{"formula": "O2 Sn1 Zn1", "sg": "No. 99", "xc": "DFT (LDA)", "remark": "doubtful: it includes the strain energy of another functional's geometry", "ΔE_f [eV/atom]": -1.43}
{"formula": "Sn2SSe3", "sg": "Pm", "case": "+0.8% uniaxial strain along [001]", "xc": "PBE+D3(BJ)", "largest S–ligand distance in the first coordination shell [Å]": 2.622, "mean strain normal to the load axis [%]": -0.256}
{"formula": "ordered Mg0.5Zn0.5O", "sg": "No. 26", "case": "[001]–[100] shear strain: +1.5%", "xc": "rigid-ion Morse (force field)", "ΔE vs. the undeformed cell [meV per atom]": 0.341, "τ [GPa]": 0.613}
{"formula": "Lu1 O3 Y1", "sg": "No. 156", "xc": "MACE-MPA-0 (machine-learned potential)", "bulk modulus B_0 [GPa]": 155}
{"formula": "Mg4 Mn1 O5", "sg": "No. 166", "case": "uniaxial strain ∥ [0001]: +1.6%", "xc": "rigid-ion Morse (force field)", "ΔE vs. the undeformed cell [meV per atom]": 1.906, "uniaxial stress (+ tensile, − compressive) [GPa]": 3.954}
{"formula": "InNbO4 (indium orthoniobate)", "sg": "No. 65", "xc": "PET-OMat-S (machine-learned potential)", "average volume per atom [Å³ per atom]": 12.9, "expt.": "InNbO4 (P2/c): volume = 11.96 Å³/atom (diffraction)"}
{"formula": "O4 Ti1 V1", "sg": "No. 119", "case": "-2% equibiaxial strain in (110)", "xc": "SevenNet-l3i5 (machine-learned potential)", "ΔE vs. the undeformed cell [meV per atom]": 4.759, "half-trace of the in-plane stress tensor (compression negative) [GPa]": -3.354}
{"formula": "TaWSe4", "sg": "P-3m1", "case": "+0.8% uniaxial strain along [1-100]", "xc": "PBE+D3(BJ)", "mean strain normal to the load axis [%]": -0.143}